Computed values

When Cs₂SiI₆ (Fm3̄m) is calculated with r2SCAN+rVV10, the cell volume per atom is 40.7 Å3/atom.
When FeNF3 (I41md) is calculated with r2SCAN+U, the theoretical band gap is 3.51 eV.
When Na₂Ni₂O₄I (Cm) is calculated with DFT-r2SCAN (remark: the magnetic order is undecided), the magnetic moment is 0.00 μ_B/atom.
We ran optB86b-vdW on thallium monofluoride (P2₁3) and found that its magnetic moment is 0.00 μ_B/atom.
We ran DFT-HSE06 on strontium indium tantalum oxide (Sr₂InTaO₆) (P2₁/m) and found that its theoretical band gap is 5.16 eV. In experiments on Sr2InTaO6 (P21/c), the band gap is 3.84 eV (powder, diffuse reflectance).
When cesium silver strontium fluoride (Cs₄Ag₃SrF₁₂) (Im3̄) is calculated with DFT-PBE, the theoretical smallest direct band-gap energy E_g,dir is 0.25 eV.
When TeSe₂ (C2) is calculated with DFT-HSE06, the theoretical band gap is 1.17 eV.
We ran DFT-r2SCAN on LiBiP2O7 (C2) and found that its crystallographic density D_x is 4.83 g/cm³, its E_hull (compound itself excluded from the hull) is 47 meV per atom and its cohesive energy (E_coh) is 4.98 eV atom⁻¹.